Calculated properties

Within vdW-DF-cx, Sn$_4$Ni$_3$ (C2/m) is found to have a K$_0$ of 112 GPa.
Heusler Pd$_2$LiGe was studied in PBEsol, where its lattice parameter along the a axis equals 5.986 Å. As measured, Pd2LiGe (Fm-3m) has a = 6.008 Å (Heusler L21, 300 K, powder XRD).